Simulation summary

When the NbWSi4 (1 0 0) surface [C2/m, no. 12] (film thickness 16.1 Å) is calculated with PBE, the surface energy σ is 2.1 J/m2.
When Li2GeSeS2 [Cc] is calculated with PET-MAD-S 1.6 (machine-learned potential), the shear modulus (VRH average) is 15.49 GPa, the E_VRH is 40.26 GPa, the highest Γ-point phonon frequency of the simulation cell is 412.8 cm^-1 and the ΔE_mix vs. Cc Li2GeS3 and Cc Li2GeSe3 is 10.15 meV per atom.
We ran MACE-MPA-0 (machine-learned potential) on a neutral Se vacancy (site 2 of 3) in Zn4TeSe3 [R3m, no. 160] (32-atom cell, μ_i = μ_i(pure element)) and found that its formation energy is 3.5 eV.
When the rock salt ScP (0 0 1) surface [Fm-3m, no. 225] (film thickness 5.3 Å) is calculated with PBEsol, the calculated energy band gap is 0.0 eV. When bulk ScP (Fm-3m) is measured, the band gap is 1.1 eV (p to d gap).
When the LT-TiPtGe (1 1 0) surface (film thickness 4.2 Å) is calculated with PBE, the surface energy σ is 1.7 J/m2.
We ran PBEsol on a (001) film of FeS2 (about 8 Å thick, with Te for the outermost S) and found that its electron affinity χ is 4.4 eV.
We ran HSE06 on a 2D slab of BiIn2SbTe6 [Cm, no. 8] (number of layers: 1) (remark: doubtful: the step to a band edge, which was taken from another method's bands, may not hold here) and found that its calculated energy band gap is 0.3 eV.
We ran WC on the (100) surface of B19 TiPt [Pmma] (9.3 Å film) and found that its N(E) within ~0.2 eV of E_F is 1.230 states/eV per atom.
We ran MACE-MPA-0 (machine-learned potential) on a neutral Hf vacancy in Hf2Ti6CN7 [I4/mmm, no. 139] (32-atom cell, μ_i = μ_i(pure element)) and found that its formation energy is 4.5 eV.
When C-site N (site 2 of 2) in Si2CGe [R3m, no. 160] (on 1 of 8 sublattice sites) is calculated with PBEsol, the unit-cell edge length a is 3.436 Å, the c-axis length is 35.42 Å, the average nearest-neighbor distance at the 4-coordinate dopant site is 2.045 Å and the atomic volume change ΔΩ/Ω_0 is 0.759 %.
We ran PBEsol on Hf substituting for Ta in Ta2Si [I4/mcm] (6.25% Hf) and found that its unit-cell edge length a is 6.158 Å, its c-axis length is 5.060 Å, its average nearest-neighbor distance at the 15-coordinate dopant site is 3.025 Å and its atomic volume change ΔΩ/Ω_0 is 0.778 %.
When a neutral Se vacancy (site 2 of 2) in Mo2SSe2Te [P3m1, no. 156] (periodic cell with 24 atoms) is calculated with HSEsol, the calculated largest gap near E_F is 0.415 eV and the calculated HOMO-LUMO energy gap ΔE_HL is 0.415 eV.
We ran HSE06@PBE on the GeSi3 (0 1 0) surface [Pmc21, no. 26] (slab thickness 6.7 Å, H-passivated) and found that its calculated energy band gap is 1.7 eV.
When a neutral Nb vacancy in NbC [F-43m, no. 216] (periodic cell with 32 atoms) is calculated with PBE, the average outward movement of the atoms coordinating the defect site is 0.190 Å and the maximum displacement of a host atom from its unrelaxed position is 0.190 Å.
We ran PBE on Au3In [Pmmn] and found that its N(E) within ~0.2 eV of E_F is 0.311 states/eV per atom.
We ran PBEsol on the KNaF2 (11-20) surface [R-3m, no. 166] (film thickness 8.7 Å) and found that its electron affinity χ is 1.0 eV.
We ran r2SCAN+rVV10 on a neutral Te-on-W antisite defect in WMoS2Te2 [P-6m2, no. 187] (24-atom cell, μ_i = μ_i(pure element)) (remark: doubtful: it includes the strain energy of another functional's geometry) and found that its formation energy is 4.4 eV.
When a (001) surface slab of NiGe (slab thickness of about 9 Å) is calculated with r2SCAN (remark: doubtful), the N(E) within ~0.2 eV of E_F is 0.438 states/eV per atom.
When the Si2N2O (0 1 0) surface [Cmc21, no. 36] (film thickness 8.3 Å) is calculated with PBE, the electron affinity χ is 3.6 eV.
We ran PBEsol on PbAs2O6 [P-31m, no. 162] and found that its unit-cell edge length a is 4.929 Å, its c-axis length is 5.474 Å, its density is 6.532 g/cm³, its average nearest-neighbor distance ⟨d_NN⟩ is 1.934 Å and its mean bond length at the As site for 6-fold coordination is 1.859 Å. As measured, it has a = 4.87, c = 5.49 Å (PbSb2O6 type) and a density of 6.42 g/cm³ (288 K, specific gravity 15/15 C, crystalline salt).
When a 2D slab of BiI3 is calculated with HSE06, the electron affinity χ is 3.7 eV.
We ran SevenNet-l3i5 (machine-learned potential) on TiW6 [C2/m, no. 12] and found that its formation enthalpy is 0.0 eV atom⁻¹.
We ran HSE06@PBE on a neutral S vacancy (site 2 of 4) in SnGe3S4 [Pm] (32-atom cell) and found that its calculated largest gap near E_F is 0.678 eV and its calculated HOMO-LUMO energy gap ΔE_HL is 0.678 eV. Measurements on Ge0.75Sn0.25S (Pnma) find a band gap of 1.4 eV (nanostructure, diffuse reflectance).
When As substituting for Si (next to 6 Co and 3 Pd) in CoPdSi [P-62m] (1 in 9) is calculated with r2SCAN (remark: doubtful), the total spin moment m_s of the cell is 8.974 μB.
When a neutral Al vacancy (site 5 of 5) in GaAl5N6 [Cm, no. 8] (36-atom cell, μ_i = μ_i(pure element)) is calculated with PBE (remark: doubtful: it includes the strain energy of another functional's geometry), the formation energy is 9.2 eV.
When the GaVC2 (11-20) surface [R3m, no. 160] (film thickness 4.9 Å) is calculated with MACE-MPA-0 (machine-learned potential), the surface energy σ is 1.6 J/m2.
We ran r2SCAN on neutral interstitial F in Sc4InN5 [R-3m, no. 166] (periodic cell with 30 atoms) and found that its calculated largest gap near E_F is 1.160 eV and its calculated HOMO-LUMO energy gap ΔE_HL is 0.000 eV.
We ran PBE on Rb4MoSe2S2 [Cmm2, no. 35] and found that its mean atomic volume is 36 Å^3/atom.
We ran r2SCAN+rVV10 on a neutral S vacancy (site 1 of 3) in NbSnS3Se [P3m1] (24-atom cell) and found that its N(E) within ~0.4 eV of E_F is 0.324 states/eV per atom.
We ran r2SCAN on AgB [P63/mmc, no. 194] and found that its N(E) within ~0.4 eV of E_F is 0.202 states/eV per atom.
We ran PBEsol on a neutral Si vacancy (site 2 of 4) in GeSi4C [P3m1] (24-atom cell) and found that its N(E) within ~0.4 eV of E_F is 0.215 states/eV per atom.
We ran PBEsol on Si-site Mn (site 1 of 3) in Ge4Si3C [P3m1, no. 156] (16.7% Mn-doped) (remark: doubtful) and found that its N(E) within ~0.4 eV of E_F is 0.228 states/eV per atom, its total spin moment m_s of the cell is 3.495 μB and its largest atomic spin magnetic moment is 3.252 μB.